Calculated properties

Co9ZnGa2 (P4/mmm), at 12 GPa by PBEsol -> volume 10 Å³ per atom
Co2 Ni1 Ti1 (P4/mmm) by r²SCAN (remark: doubtful) -> volume 12 Å³ per atom
B1 Ga1 Zr4 (P4/mcc), at a pressure of 2.5 GPa by optPBE-vdW -> volume 18 Å³ per atom
Co2 Ga1 Hf2 In1 Ir2 (P-4m2), P-4m2 ordered phase, 100% dissimilar pairs by PET-OMat-S (machine-learned potential) -> volume 16 Å³ per atom
Cd1 Hg3 S4 (I-42m) by r²SCAN -> volume 26 Å³ per atom
AlCrRh4Ga2 (P4/mmm), at 3 GPa by MACE-MPA-0 (machine-learned potential) -> volume 14 Å³ per atom
Co1 In3 Pd4 (P2/m) by PET-OMat-S (machine-learned potential) -> volume 17 Å³ per atom
Li1 S2 Tl1 Zn1 (I-4m2) by HSE06 -> volume 21 Å³ per atom
In1 Rh1 U1 (P-62m) by N12 -> volume 21 Å³ per atom
HfPdAg (I4mm) by MACE-MPA-0 (machine-learned potential) -> volume 18 Å³ per atom
Ba2 O1 Sb2 Sr2 (I4/mmm) by N12 -> volume 32 Å³ per atom
Fe6PtNi (Fm-3m), +0.75% biaxial strain in the (110) plane by PBEsol -> volume 12 Å³ per atom
Mg2 S1 Se1 (Pmmn) by r²SCAN -> volume 19 Å³ per atom
In4 Ir1 (Im-3m) by r²SCAN -> volume 24 Å³ per atom
Ca1 Lu3 Se4 (Cmmm) by r²SCAN -> volume 23 Å³ per atom
NiGe (P63/mmc) by r²SCAN -> volume 14 Å³ per atom [experiment: NiGe (Pnma): volume 13.40 Å³/atom (diffraction)]